At the HSE06 level, V3Ge (P4/mmm, no. 123) shows a calculated band gap of 0.0 eV. Experimentally, V3Ge (Pm-3n) has a band gap of 0 eV (a metal, no gap). According to EV93, ScAuS2 (R3m) has a calculated band gap of 0.9 eV. According to HISS, Na3H2F (I4/mmm, no. 139) has a calculated band gap of 5.7 eV. According to r²SCAN, LiCu2N2 (I4/mmm) has a calculated band gap of 0.0 eV. According to HSE06, Ba2VO4 (I4/mmm, no. 139) (+2% biaxial strain in the (100) plane) has a calculated band gap of 2.2 eV. At the HSE06 level, Ba4MgS5 (R-3m, no. 166) (on the lattice of Ba4MgSe5) shows a calculated band gap of 3.2 eV. According to HISS, Sr2Au3Pb (R-3m, no. 166) (on the lattice of Sr2Au3Ge) has a calculated band gap of 0.0 eV. At the PBEsol level, Mg2YSbO6 (R-3, no. 148) shows a calculated band gap of 3.8 eV. According to r2SCAN0, AuGeAs (R3m, no. 160) has a calculated band gap of 1.9 eV. According to AM05, Ti2TaMo3 (Cmmm, no. 65) has a calculated band gap of 0.0 eV. At the PBEsol level, Ti2Cr (Cmcm) (at 2 GPa) shows a calculated band gap of 0.0 eV. At the LAK level, YAu2Si2 (I4/mmm, no. 139) shows a calculated band gap of 0.0 eV.